Computed values

With r2SCAN, we obtain for ordered Sr₂Hg₀.₅Cd₀.₅Pb (P4/mmm) a V/N of 33 Å³/atom.

With PBE, we obtain for Pt₃Sn (I4/mmm) a V/N of 17 Å³/atom. When Pt3Sn (Pm-3m) is measured, the volume is 16.00 Å³/atom (diffraction).

With PBE, we obtain for EuNi₂Ru₂B₄ (P4₂) a V/N of 12 Å³/atom.

Calculations on TaCoIr (P6₃/mmc) with r2SCAN yield a V/N of 14 Å³/atom.

Calculations on NaFeO2 (P213) with r²SCAN+U yield a V/N of 15 Å³/atom. When NaFeO2 (Pna21) is measured, the volume is 13.60 Å³/atom (diffraction).

With r2SCAN, we obtain for BiCuF₆ (P-1) a V/N of 12 Å³/atom.

Calculations on CuPS (Cm) with HSEsol yield a V/N of 18 Å³/atom.

With r2SCAN, we obtain for CaLuNiGe3 (Cmmm) a V/N of 20 Å³/atom.

Calculations on EuICl (Pnma) with r²SCAN+rVV10 yield a V/N of 30 Å³/atom.

With r²SCAN+rVV10, we obtain for rubidium hexafluoroarsenate (Fm-3m) a V/N of 23 Å³/atom.

With r²SCAN+rVV10, we obtain for Na2CaS2 (Pbcn) a V/N of 25 Å³/atom.

With r²SCAN+U, we obtain for BaNi₂O₄ (P6₃22) a V/N of 16 Å³/atom.

With r2SCAN, we obtain for Na₂LiPO₄ (Pna2₁) a V/N of 12 Å³/atom.

Calculations on Mg₂CdSb₂ (Cm) with r²SCAN+rVV10 yield a V/N of 26 Å³/atom.

Calculations on beta-silver metavanadate (C2/m) with r2SCAN yield a V/N of 13 Å³/atom. In experiments on AgVO3 (C2/c), the volume is 14.08 Å³/atom (diffraction).

With HSEsol, we obtain for AgCuB₂S₄ (P222₁) a V/N of 15 Å³/atom.

Calculations on Gd₂ZnGeO₆ (P2₁/c) with r2SCAN yield a V/N of 11 Å³/atom.

Calculations on BaCu₂Te₂ (I4/mmm) with r²SCAN+rVV10 yield a V/N of 25 Å³/atom.

Calculations on Tl₃GaF₆ (P2₁/c) with PBE yield a V/N of 19 Å³/atom.

Calculations on LiBa6SbN2 (P-6m2) with r²SCAN+rVV10 yield a V/N of 35 Å³/atom.

With r2SCAN, we obtain for TlMn₃O₆ (Cmcm) a V/N of 14 Å³/atom.

With PBE, we obtain for CsAgSm₂Te₄ (Cmcm) (spin polarisation off) a V/N of 36 Å³/atom.

Calculations on molybdenum mononitride (Pnma) with PBEsol yield a V/N of 10 Å³/atom. In the lab, MoN (P63mc) shows a volume of 10.01 Å³/atom (diffraction).

With r²SCAN+U, we obtain for KScV3O5 (Pm) a V/N of 11 Å³/atom.

With r2SCAN, we obtain for Li₄WO₅ (I4/m) a V/N of 9 Å³/atom.

Calculations on Ba2CdAs2 (Cmc21) with r²SCAN+rVV10 yield a V/N of 32 Å³/atom. As measured, it has a volume of 32.18 Å³/atom (150 K, diffraction).

Calculations on aluminium arsenate (P2/c) with r2SCAN yield a V/N of 9 Å³/atom. As measured, AlAsO4 (P3121) has a volume of 13.68 Å³/atom (diffraction).

Calculations on NaMgBi (P4/nmm) with PBE yield a V/N of 30 Å³/atom.

Calculations on K₂Os₂O₃F₉ (R3) with r²SCAN+rVV10 yield a V/N of 14 Å³/atom.

With PBE, we obtain for CrTeI (Pmmn) a V/N of 35 Å³/atom.

With PBEsol, we obtain for HoAg₂Si₂ (I4/mmm) a V/N of 18 Å³/atom.

Calculations on Mn₂FeWO₆ (R3) with r2SCAN yield a V/N of 11 Å³/atom.